Simulation summary

Zn2Cu [P4/nmm], -3.6% biaxial strain in the (001) plane, other dimensions held
functional: HISS
electronic density of states near the Fermi level (within about 0.2 eV): 0.149 states/eV per atom
E_strained − E_unstrained: 22.60 meV/atom
avg. in-plane stress (+ = tension): -8.338 GPa

Sr2CaMgO4 [I-4m2]
functional: r²SCAN
one-third of the trace of the high-frequency dielectric tensor: 3.504
isotropically averaged refractive index n(λ → ∞): 1.872
birefringence (ne − no): -0.021

GaB₃N₃As [R3m]
functional: PET-OMAD-S (machine-learned potential)
C11: 239.3 GPa
C12: 238.5 GPa
C13: 102.3 GPa
C33: 535.9 GPa
C44: 102.5 GPa

K4HgSb2 [R-3m]
functional: AK13
remark: doubtful
electron band mass: 1.59 mₑ

TiMoCN [R3m], 7.5 GPa
functional: OFR2
electronic density of states near the Fermi level (within about 0.2 eV): 0.382 states/eV per atom
⟨vF⟩: 5.387 10⁵ m/s

ZnHg₂MgTe₂S₂ [Fmm2]
functional: r²SCAN
average volume per atom: 28.0 Å3/atom

HfZr2Rh6Ga3 [Immm]
functional: r²SCAN
electronic density of states near the Fermi level (within about 0.4 eV): 0.290 states/eV per atom

ZnHg₄Se₂Te₃ [R3m]
functional: rev-vdW-DF2
enthalpy of formation: -0.22 eV atom⁻¹

Ti₂ZrSSe₅ [Cm]
functional: HSE06+D3(BJ)
enthalpy of formation: -1.40 eV atom⁻¹

In₂IrSr [Cmcm]
functional: HSE
electronic density of states near the Fermi level (within about 0.4 eV): 0.424 states/eV per atom

Cd₂MgBeTe₄ [P4̄2m]
functional: TASK
electron band mass: 0.19 mₑ

CdPt2Si2 [C2/m]
functional: HSE
electronic density of states near the Fermi level (within about 0.2 eV): 0.259 states/eV per atom

indium orthotantalate [Cmmm], under uniaxial strain of +2% in the [100] direction, other dimensions fixed
functional: r²SCAN
computed band gap: 2.86 eV

copper indium selenide [P3m1]
functional: PET-OMAD-S (machine-learned potential)
elastic Debye temperature θD: 207.3 K
expt.: CuInSe2 (chalcopyrite, I-42d): Debye temperature 218 K

CuInTe2 [I-42d], -3% uniaxial strain along [100]
functional: GGA-PBEsol
average volume per atom: 29.4 Å3/atom
expt.: unstrained CuInTe2 (I-42d): volume 29.33 Å³/atom (diffraction)

ThNa₂Sb₂ [P3̄m1]
functional: HISS+SOC
computed direct band gap: 1.610 eV

VTiC [Pmn2₁]
functional: HSE
computed band gap: 0.00 eV

AlB2-type HfB2 [P6/mmm], +3% uniaxial strain along [11-20], other dimensions held
functional: r²SCAN
softest optical mode frequency at q = 0 (negative if unstable): 418.4 cm-1

Pb₃BaF₈ [Pm3̄m]
functional: HSE06+BSE
refractive index at 589 nm including excitonic effects: 1.942

Al₄N₂PAs [Pm]
functional: r²SCAN
mean first-shell distance at the Al site: 2.069 Å

AsPO₄ [Cmcm]
functional: r²SCAN
direction-averaged hole mass mh (harmonic mean): 0.731 mₑ

Sb₂Se₂BrCl [Pm]
functional: HSE06+D3
computed band gap: 1.48 eV

HgHf₂I₂Br₂ [C2/m]
functional: r²SCAN+rVV10
remark: doubtful
direction-averaged hole mass mh (harmonic mean): 1.025 mₑ

AcRbSe₂ [P6₃/mmc], lattice fixed to that of RbAcTe₂
functional: r²SCAN+D4
softest optical mode frequency at q = 0 (negative if unstable): 13.48 cm-1
one-third of the trace of the high-frequency dielectric tensor: 4.131
isotropically averaged refractive index n(λ → ∞): 2.032
birefringence (ne − no): -0.240